WC run on Hg1 Li1 Rb1 Te1 (F4̄3m, cubic) finished: lowest optical phonon frequency at Γ (imaginary shown as negative) = 45.43 1/cm
TPSSh run on Tl2ZnGeS4 (I-42m) finished: V/N = 23.5 A^3/atom
HSE06 run on Ge1 Ni1 Pd1 (P4/nmm, tetragonal), +1.5% uniaxial strain along [110], other dimensions held finished: lowest optical phonon frequency at Γ (imaginary shown as negative) = 100.6 1/cm
r2SCAN+SOC run on As1 Ga3 In1 P1 Sb2 (Pm, monoclinic) finished: E_f = -0.31 eV per atom
r²SCAN run on half-Heusler ZrIrSb finished: directionally averaged hole effective mass (harmonic mean) = 0.339 m0
GGA-PBEsol run on Lu2BiAsO8 (C2), +1.2% biaxial strain in the (001) plane finished: long-wavelength refractive index n∞ averaged over polarisation directions = 2.309
GGA-PBEsol run on Al2 Cu1 Hf1 (C2/m, monoclinic) finished: V/N = 15.6 A^3/atom
SevenNet-0 (machine-learned potential) run on ScSnO2 (R-3m) finished: E_f = -2.44 eV per atom
HSE06 run on double perovskite MgLa₂GeO₆, at 10 GPa finished: calculated minimum direct energy gap = 6.155 eV
HSE03 run on ordered ZrSi₀.₅Ge₀.₅ (Pmn2₁, orthorhombic) finished: DOS within ~0.4 eV of EF = 0.247 states/eV per atom, alloy formation enthalpy from the Pnma parent compounds ZrSi and ZrGe = 8.488 meV per atom
OFR2 run on Au1 Bi1 O1 Te1 (Cmme, orthorhombic) finished: E_f = -0.57 eV per atom
MACE-MPA-0 (machine-learned potential) run on η-AuSn₄ (Ccce, orthorhombic), -0.8% biaxial strain in the (001) plane (remark: without LO-TO splitting) finished: top zone-centre optical mode = 124 1/cm
GGA-PBEsol run on Ba5SSe4 (Immm), +2.4% uniaxial strain along [010], other dimensions held finished: calculated minimum direct energy gap = 2.036 eV
PET-OMAD-S+D3(BJ) (machine-learned potential) run on cubic BaTiO₃ finished: V/N = 12.3 A^3/atom [measured: volume = 13.61 Å³/atom (diffraction)]
GGA-PBEsol run on O4 Pt1 Sn1 (Cmmm, orthorhombic) finished: V/N = 11.5 A^3/atom
HSE06 run on Cd3 Mg1 Se1 Te3 (P3m1, trigonal), +1.5% uniaxial strain along [11-20], other dimensions held finished: average nearest-neighbor distance = 2.769 Å, shortest center-to-vertex distance in the Cd coordination polyhedron = 2.674 Å, longest Cd–X distance (X = first-shell neighbor) = 2.857 Å
HSE06 run on ordered Cd₀.₇₅Mg₀.₂₅Se (I4̄2m, tetragonal) (remark: without LO-TO splitting) finished: top zone-centre optical mode = 276 1/cm
PBEsol+U run on paramontroseite VO₂ (Pnma, orthorhombic), +1% biaxial strain in the (001) plane finished: DOS within ~0.4 eV of EF = 0.122 states/eV per atom, near-EF spin polarization = 99.98 %, largest on-site spin moment = 1.089 Bohr magnetons
r2SCAN+rVV10+SOC run on Br2 Cs1 In1 (R3̄m, rhombohedral) (remark: doubtful) finished: directionally averaged hole effective mass (harmonic mean) = 1.526 m0
WC run on Ge5C (P21), +1.5% uniaxial strain along [010] finished: DOS within ~0.4 eV of EF = 0.268 states/eV per atom
PET-OMat-S (machine-learned potential) run on Bi1 Br1 Ca4 Te2 (I4/mmm, tetragonal) finished: shear modulus (VRH average) = 19.96 GPa, E_VRH = 49.47 GPa, elastic stiffness coefficient c11 = 76.10 GPa, elastic stiffness coefficient c12 = 13.01 GPa, elastic stiffness coefficient c13 = 13.52 GPa, elastic stiffness coefficient c33 = 55.05 GPa
r²SCAN run on Al4 Ge1 Ir5 (P4/mmm, tetragonal), +1% uniaxial strain along [110] finished: V/N = 13.7 A^3/atom
PBEsol+D3 run on Ba1 Mg1 Sb1 (I4/mmm, tetragonal) finished: V/N = 30.9 A^3/atom
SevenNet-l3i5 (machine-learned potential) run on Ag2 Al1 Ga1 S4 (I4̄, tetragonal) finished: E_f = -0.64 eV per atom